First-principles data

Q: What does DFT (PBE) give for MgPb2S2Se [Imm2]?
A: The average volume per atom is 25.2 Å³/atom.

Measurements on NbO2 (I41/a) find a volume of 11.72 Å³/atom (diffraction).
Q: What does SevenNet-l3i5 (machine-learned potential) give for rutile niobium dioxide?
A: The average volume per atom is 12.2 Å³/atom.

Task: estimate the MEAM (force field) result for PtCu [C2].
Answer: average volume per atom 13.6 Å³/atom

Experimentally, CdTe (F-43m) has a volume of 34.01 Å³/atom (diffraction).
Task: estimate the RPBE+U+SOC result for sphalerite-type cadmium telluride.
Answer: average volume per atom 38.0 Å³/atom

Task: estimate the rev-vdW-DF2 result for SrPbSbI [R3m].
Answer: average volume per atom 38.2 Å³/atom

Q: What does DFT-LDA give for SnPb2S3 [I4/mmm] (+0.75% uniaxial strain along [001])?
A: The average volume per atom is 24.2 Å³/atom.

Task: estimate the optB88-vdW result for Ge2Bi2Te5 [Cm].
Answer: average volume per atom 34.8 Å³/atom

Q: What does DFT (PBE) give for Ba2Rh2N3F3 [Fmm2]?
A: The average volume per atom is 19.1 Å³/atom.

Q: What does r2SCAN meta-GGA give for Ga2AlSbAs2 [I-4m2]?
A: The average volume per atom is 24.8 Å³/atom.

Q: What does DFT (PBEsol) give for In3AsSb2 [Imm2] ((001) biaxial strain, ε = +0.75%)?
A: The average volume per atom is 32.6 Å³/atom.

Task: estimate the DFT (PBEsol) result for Lu4ScGaAl2O12 [R3] (uniaxial [1-100] strain of +2.4%).
Answer: average volume per atom 11.5 Å³/atom

Q: What does PET-OMAD-S (machine-learned potential) give for InC [Fm-3m]?
A: The average volume per atom is 13.6 Å³/atom.

Q: What does MACE-MPA-0 (machine-learned potential) give for FeCo2Ni3 [P2/m] ((001) biaxial strain, ε = +1.5%)?
A: The average volume per atom is 11.4 Å³/atom.

Experimentally, TiF2 (Fm-3m) has a volume of 11.42 Å³/atom (diffraction).
Q: What does DFT (PBEsol) give for titanium difluoride [Fm-3m]?
A: The average volume per atom is 11.0 Å³/atom.

Q: What does DFT (PBE) give for Ba2SrHf3O9 [P4/mmm]?
A: The average volume per atom is 14.7 Å³/atom.

Q: What does MACE-MPA-0 (machine-learned potential) give for ordered SnS0.4Se0.6 [Immm] (pressurized to 0.5 GPa)?
A: The average volume per atom is 26.5 Å³/atom.